First-principles data

Experimentally, TiTe2 (P-3m1) has a volume of 26.76 Å³/atom (diffraction). Within r2SCAN+rVV10, TiTe2 (R-3m) is found to have an average volume per atom of 28 Å³/atom.
Within DFT-LDA, Mg$_{2}$STe (P3m1, #156) (at 1 GPa) is found to have an average volume per atom of 27 Å³/atom.
the Nb-W-Mo compound NbWMo$_{2}$ (P4/mmm, #123) was studied in AM05, where its average volume per atom equals 16 Å³/atom.
Within r2SCAN meta-GGA, In$_{4}$P$_{3}$Bi (Amm2, #38) is found to have an average volume per atom of 29 Å³/atom.
Within HSE06+D3(BJ), La$_{3}$H$_{3}$I$_{2}$ClBr$_{3}$ (Cm, #8) is found to have an average volume per atom of 26 Å³/atom.
Within MACE-MPA-0+D3(BJ) (machine-learned potential), HgTeSeS (C2/m, #12) (remark: doubtful: it relaxed to a cell whose proportions differ from the given one's by over 8%) is found to have an average volume per atom of 26 Å³/atom.
Within HSE06 hybrid DFT, CoNi (R-3m) is found to have an average volume per atom of 12 Å³/atom.
Hf3ZrPd2 (P4mm) was studied in HSE03, where its average volume per atom equals 20 Å³/atom.
Measurements on unstrained CoSi2 (Fm-3m) find a volume of 12.87 Å³/atom (diffraction). Within OFR2, fluorite-type CoSi$_{2}$ (Fm$\bar{3}$m, #225) (+1% biaxial strain in the (001) plane) is found to have an average volume per atom of 13 Å³/atom.
Within DFT (PBEsol), NaBiS2 (R3m) is found to have an average volume per atom of 24 Å³/atom.
ScTaO$_{4}$ (scandium tantalum oxide) (I$\bar{4}$m2, #119) (-0.75% uniaxial strain along [001]) was studied in r2SCAN meta-GGA, where its average volume per atom equals 13 Å³/atom.
Within DFT (PBEsol), CdHgZn$_{2}$S$_{4}$ (cadmium mercury zinc sulfide) (R3m, #160) (-1.5% uniaxial strain along [11-20]) is found to have an average volume per atom of 22 Å³/atom.
AlBN$_{2}$ (P3m1, #156) (+0.5% biaxial strain in the (0001) plane) was studied in DFT (PBEsol), where its average volume per atom equals 8 Å³/atom.
the Y-Ag-Al compound Y$_{3}$Ag$_{2}$Al (P4/mmm, #123) was studied in rev-vdW-DF2, where its average volume per atom equals 24 Å³/atom.
Within WC, CuBS$_{2}$ (I$\bar{4}$2d, #122) (+0.75% biaxial strain in the (100) plane) is found to have an average volume per atom of 14 Å³/atom.
Y$_{2}$GaC (yttrium gallium carbide) (R$\bar{3}$m, #166) was studied in HSE06 hybrid DFT, where its average volume per atom equals 21 Å³/atom.
Sr$_{4}$CdHgAs$_{4}$ (strontium cadmium mercury arsenide) (Cm, #8) was studied in PET-OMat-S (machine-learned potential), where its average volume per atom equals 30 Å³/atom.
RbTlPdF$_{3}$Br (Pm, #6) (+2% biaxial strain in the (001) plane) was studied in DFT (PBEsol), where its average volume per atom equals 23 Å³/atom.
RbScZnCl$_{6}$ (rubidium scandium zinc chloride) (P312, #149) was studied in r2SCAN meta-GGA, where its average volume per atom equals 29 Å³/atom.
Within DFT (PBEsol), Sc$_{4}$SbTe$_{4}$ (C2/m, #12) (-1% uniaxial strain along [001]) is found to have an average volume per atom of 26 Å³/atom.
the Ti-Cu-Sn compound Ti$_{3}$Cu$_{4}$Sn$_{2}$ (P$\bar{6}$2m, #189) was studied in DFT-LDA, where its average volume per atom equals 15 Å³/atom.
BeCu$_{2}$SnSeS$_{3}$ (P1, #1) was studied in HSE06 hybrid DFT, where its average volume per atom equals 19 Å³/atom.
As measured, NbNi3 (Pmmn) has a volume of 12.32 Å³/atom (diffraction). the Nb-Ni compound NbNi$_{3}$ (Fmmm, #69) was studied in PET-OMAD-S (machine-learned potential), where its average volume per atom equals 12 Å³/atom.
Within r2SCAN meta-GGA, CdGaSbSe (R3m, #160) (-1% biaxial strain in the (0001) plane) is found to have an average volume per atom of 28 Å³/atom.
Within PET-OMat-S+D3(BJ) (machine-learned potential), LiYCl4 (C2/m) (+2% uniaxial strain along [010]) is found to have an average volume per atom of 25 Å³/atom.
BiGaS3 (P21/m) was studied in r2SCAN meta-GGA (remark: doubtful), where its average volume per atom equals 27 Å³/atom.
Within r2SCAN meta-GGA, Mg2Zn5S7 (R3m) is found to have an average volume per atom of 20 Å³/atom.
Within MACE-MPA-0 (machine-learned potential), TaSi (tantalum silicide) (Cmcm, #63) is found to have an average volume per atom of 15 Å³/atom.
Na2CuAs (Cmcm) (-2% uniaxial strain along [001]) was studied in DFT (PBEsol), where its average volume per atom equals 20 Å³/atom.
SnSiGe$_{2}$ (P3m1, #156) (at 3 GPa) was studied in GFN1-xTB (tight binding), where its average volume per atom equals 25 Å³/atom.
Cd$_{2}$Hg$_{2}$ZnS$_{5}$ (cadmium mercury zinc sulfide) (I$\bar{4}$m2, #119) was studied in PET-OMat-S (machine-learned potential), where its average volume per atom equals 25 Å³/atom.
the Zr-Au-Ag compound ZrAuAg$_{2}$ (I$\bar{4}$m2, #119) was studied in EAM (force field) (remark: doubtful: it relaxed to a cell whose proportions differ from the given one's by over 8%), where its average volume per atom equals 19 Å³/atom.